DFT results

Compound & Symmetry & System & Method & Remark & Result & observed \\
\hline
tetragonal Li₄Cu₂Te₃ & I4/mmm, #139 & - & HSE06 & - & theoretical band gap 2.35 eV & - \\
orthorhombic KRe₃O₂N₄ & Amm2, #38 & - & r²SCAN+rVV10 & - & bulk modulus 107 GPa & - \\
monoclinic AlCl₃ & P2₁/c, #14 & - & r²SCAN+rVV10 & - & density 2.09 g/cm³; cohesive energy 3.70 eV/atom & AlCl3 (C2/m): cohesive energy 333.6 kcal/mol; AlCl3 (monoclinic, C2/m): density 2.48 g/cm³ (calculated from crystal structure) \\
orthorhombic CaThF₆ & Pmma, #51 & - & HSE06 & - & theoretical least direct gap 8.95 eV & - \\
monoclinic LiCoBO₃ & Cc, #9 & - & r²SCAN & - & theoretical least direct gap 2.22 eV & - \\
MgMn2Ni3Si3 & Pnma & - & r²SCAN & - & lead of parallel spins with both orders on one structure 24.1 meV per magnetic atom; change of the lead of parallel spins for each 1% more volume -0.97 meV per magnetic atom; excess volume of parallel spins over the opposed order -0.22 %; size of the moments with parallel spins over that in the opposed order 0.99 & - \\
rhombohedral GdHfTa₃C₅ & R3m, #160 & - & r²SCAN & - & volume 12.2 Å³/atom & - \\
tetragonal TlCu₂S₂ & I4/mmm, #139 & spin polarization neglected & r²SCAN & - & density 6.83 g/cm³; cohesive energy 3.51 eV/atom; states at Fermi level 0.511 per eV per atom & - \\
rhombohedral Cs₂RbTe₂ & R3̄m, #166 & - & r²SCAN+rVV10 & - & energy of formation -1.14 eV/atom & - \\
orthorhombic Li₃SbS₃ & Pna2₁, #33 & - & r²SCAN & - & energy of formation -1.10 eV/atom & - \\
monoclinic NaIn₂F₇ & C2, #5 & - & r²SCAN & - & energy of formation -2.84 eV/atom & - \\
orthorhombic TlGeI₃ & Pnma, #62 & - & r²SCAN+rVV10 & - & energy to give off solid I 0.47 eV per atom; mass that the first step gives off as I 28.9 % & - \\
rhombohedral CrN & R3̄m, #166 & - & PBE & - & bulk modulus 347 GPa & CrN (Pnma): bulk modulus 243 GPa (zero-pressure modulus from compression) \\
LaCrOS2 & Pnma & - & PBE & - & energy of formation -1.94 eV/atom & - \\
Cd2TeSe & P3m1 & - & rev-vdW-DF2 & - & density 5.58 g/cm³ & - \\
tetragonal MgIn₂Se₄ & I4̄, #82 & - & HSE06 & - & theoretical least direct gap 2.30 eV & - \\
rhombohedral Sr₂CdWO₆ & R3̄, #148 & - & r²SCAN & - & energy of formation -2.62 eV/atom & - \\
tetragonal ThIr₂As₂ & P4/nmm, #129 & - & PBE & - & density 13.59 g/cm³; energy above competing phases 6 meV/atom; cohesive energy 6.14 eV/atom; states at Fermi level 0.45 per eV per atom & - \\
tetragonal CsRu₂As₂ & I4/mmm, #139 & - & r²SCAN & - & energy of formation -0.49 eV/atom & - \\
cubic MnNiSi & F4̄3m, #216 & - & r²SCAN & - & theoretical band gap 0.00 eV & - \\
RbCrS2 & R-3m & - & r²SCAN & the magnetic order is undecided & largest atomic moment 2.86 μB; magnetisation 0.40 T; lead of parallel spins over the best other order 0.0 meV per magnetic atom & - \\
monoclinic LiBeN & P2₁/c, #14 & - & PBE & - & bulk modulus 93 GPa & - \\
hexagonal Cs₂Ti₃Fe₃Sb₁₀ & P6/mmm, #191 & - & the learned potential PET-OMATPES, at its own relaxed structure and not DFT's & - & volume, as a learned potential alone relaxes it 29.08 Å³ per atom; formation energy, as a learned potential alone relaxes it -0.289 eV per atom; energy above rivals, as a learned potential alone relaxes it 73 meV per atom & - \\
tetragonal ordered Nd₂GeSe₀.₅S₀.₅ & I4̄m2, #119 & - & r²SCAN+rVV10 & 4f moments left out & net moment 0.00 μB/atom & - \\